DFT results

Within r2SCAN+rVV10, hcp nickel is found to have a DOS within ~0.4 eV of EF of 1.419 states/eV per atom, a degree of spin polarisation around EF of -78.62 % and a maximum site-projected spin moment of 0.719 Bohr magnetons. As measured, Ni (Fm-3m) has an ordered moment of 0.62 μB (for Ni, neutron scattering).
Sc at the La position in LaMnF5 in C2/c, monoclinic (1 in 4) was studied in r2SCAN+rVV10 (remark: not the ground state), where its computed largest energy gap near the Fermi level equals 3.001 eV and its computed highest occupied to lowest unoccupied eigenvalue gap equals 3.001 eV.
Within HSE12s, Sb2SeTe2 in P21/m is found to have a computed energy gap of 0.44 eV. Experimentally, Sb2SeTe2 (alloy, R-3m) has a band gap of 0.38 eV (4.2 K, infrared transmission).
Within HSE06, Li at the Zn position (site 1 of 3) in HgZn5Te6 in R3, rhombohedral (1 in 10) is found to have a computed largest energy gap near the Fermi level of 1.713 eV and a computed highest occupied to lowest unoccupied eigenvalue gap of 0.000 eV.